DFT results

[DFT-PBEsol] tetragonal La2ScRuO6 (space group P4/mmm), pressure: 3 GPa: volume change = -1.515 %
[MACE-MPA-0 (machine-learned potential)] Pb3Zn2S4Se (space group R3m): B0 = 42 GPa
[vdW-DF2] hexagonal InY6Li (space group P-6m2): average volume per atom = 30.6 Å³/atom
[DFT-r2SCAN] monoclinic silicon dioxide (space group C2/c), -0.75% [100] uniaxial strain: largest O–ligand distance in the first coordination shell = 1.617 Å
[MACE-MPA-0 (machine-learned potential)] tetragonal Co2NiSi6 (space group I4/mmm), -2% [100] uniaxial strain: average volume per atom = 13.0 Å³/atom
[PET-OMat-S (machine-learned potential)] orthorhombic NbPt2Si3 (space group Pmc21): average volume per atom = 15.6 Å³/atom
[HSE06+D3(BJ)] tetragonal NdBi2O4Br (space group P4/mmm): highest spin magnetic moment among all atomic sites = 2.831 μ_B
[DFT-PBE] orthorhombic SrNbO3 (space group Imma): volumetric mass density = 5.688 g/cm^3, mean nearest-neighbor separation = 2.162 Å, a-axis length = 5.732 Å, unit cell dimension b = 8.097 Å, c-axis lattice parameter = 5.750 Å, average Nb-site bond length (6 nearest neighbors) = 2.036 Å
[DFT-PBEsol] cubic Li2AgSn (space group F-43m), pressure: 20 GPa: DOS within ~0.2 eV of EF = 0.210 states/eV per atom, average Fermi velocity = 11.53 10⁵ m/s, ħω_p (directional average) = 7.398 eV, orientationally averaged ρλ figure of merit = 10.58 10⁻¹⁶ Ω m²
[PBE+D3(BJ)] monoclinic PSeS (space group C2/m): average volume per atom = 20.7 Å³/atom
[MACE-MPA-0 (machine-learned potential)] RbMg2AsSe (space group I-4m2): average volume per atom = 32.6 Å³/atom
[DFT (LDA)] RbVNiO6 (space group Imma) (remark: doubtful): DOS within ~0.4 eV of EF = 0.671 states/eV per atom, spin polarisation near the Fermi level = -21.69 %
[GFN1-xTB (tight binding)] rock-salt silicon carbide: B0 = 239 GPa; vs measured: SiC (zinc blende (3C, beta), F-43m): bulk modulus 225 GPa (quoted earlier experiment)
[DFT (LDA)] Ag2In2Sn (space group Cm): average volume per atom = 21.0 Å³/atom
[DFT-PBEsol] rhombohedral ordered Cd0.4Zn0.6Se0.2Te0.8 (space group R3m), -0.8% [1-100] uniaxial strain: mean ε_trans = 0.248 %
[MACE-MPA-0 (machine-learned potential)] ScTaO4 (space group Cmmm): B0 = 187 GPa
[DFT-r2SCAN] TaNbCN (space group Pm), -3% uniaxial strain along [100]: largest N–ligand distance in the first coordination shell = 2.137 Å, mean ε_trans = 0.999 %
[DFT (LDA)] cubic MgZrAgTl (space group F-43m): ΔHf = -0.13 eV per atom
[DFT-PBE] Hf3TiO8 (space group Pmm2): ΔHf = -3.26 eV per atom
[DFT (LDA)] orthorhombic ordered In0.6Ga0.4P0.6As0.4 (space group Imm2), under biaxial strain of +1.5% in the (010) plane, other dimensions fixed: elastic strain energy = 5.551 meV atom⁻¹, average in-plane stress (σxx + σyy)/2 (tensile > 0) = 2.435 GPa
[DFT (LDA)] In4PAsSb2 (space group P3m1): ΔHf = -0.10 eV per atom
[MACE-MPA-0 (machine-learned potential)] Fe6Co5Ni (space group Pmmm), +0.8% uniaxial strain along [010]: average volume per atom = 11.7 Å³/atom
[DFT-PBEsol] Mg3ZnO4 (space group R-3m), -0.75% biaxial strain in the (10-10) plane (remark: doubtful): perpendicular strain ε⊥ along the (10-10) normal = 0.340 %
[MACE-MPA-0 (machine-learned potential)] Mn2GaAlIn2 (space group P4mm) (remark: not the ground state): VRH shear modulus G = 26.41 GPa, Hill Young's modulus EH = 69.70 GPa, elastic stiffness constant C11 = 102.8 GPa, elastic stiffness constant C12 = 40.63 GPa, elastic stiffness constant C13 = 40.47 GPa, elastic stiffness constant C33 = 133.7 GPa